DFT results

Formula, Space group, Case, Functional, Remark, Volume [Å³/atom], experiment
B20 ruthenium monosilicide, -, -0.75% biaxial strain parallel to (001), PBE, -, 13.2, -
Al₅ZnCu₃Mn₃, P4mm, -, PBEsol, -, 12.7, -
Ti₄WC₅, R3̄m, -2.25% biaxial strain parallel to (0001), PBEsol, -, 9.7, -
Sn₂LaPbO₆, R32, -, MACE-MPA-0 (machine-learned potential), -, 14.6, -
Tl3PBr6, Fm-3m, at 1 GPa, PBE, -, 34.3, -
GeYSbS₄, I4̄m2, under an applied pressure of 1 GPa, LDA, -, 21.7, -
MoWNbC₃, P3m1, -, PET-OMat-S (machine-learned potential), -, 10.9, -
Cs₂GeCl₃I₃, R3m, -, PBEsol, -, 37.1, -
Ge₂Si₉C, P3m1, +0.8% biaxial strain parallel to (0001), SevenNet-0 (machine-learned potential), -, 19.5, -
SnSb2O6, R3, -, MACE-MPA-0+D3(BJ) (machine-learned potential), -, 15.0, -
BiSbNb₂Cl₁₆, C2, -, PBE+D3(BJ), -, 28.7, -
ordered In₀.₅Ga₀.₅Sb, P3m1, under an applied pressure of 2 GPa, r2SCAN+D4, -, 30.5, -
AuMgNa₄, I422, +1.5% biaxial strain parallel to (110), PBE, -, 29.8, -
Mo₂W, Fmmm, +1% biaxial strain parallel to (100), PBE, -, 16.1, -
chalcopyrite lithium selenoindate, -, -, PET-OMat-S+D3(BJ) (machine-learned potential), -, 25.6, -
Al₂Cu₂Co, Imm2, -, EAM (force field), doubtful: it relaxed to a cell whose proportions differ from the given one's by over 8%, 13.7, -
CdSnO3, C2/m, -, MACE-MPA-0 (machine-learned potential), -, 14.1, -
TiFe₂BaO₆, R3, -, PBEsol, -, 11.5, -
ordered Cd₀.₂Zn₀.₈O, I4̄m2, -, AM05, -, 12.6, -
bcc gold, -, -, revPBE, -, 18.5, Au (Fm-3m): volume 16.96 Å³/atom (diffraction)
AlAuN₂, R3m, -, PBEsol, -, 12.3, -
ordered Cd₀.₅Mg₀.₅Te, P4/mmm, -, PW91, -, 28.1, -
Ti₂Ru, Fm3̄m, -, WC, -, 17.7, -
LiPTeO6, Imma, -, PBEsol, -, 11.6, -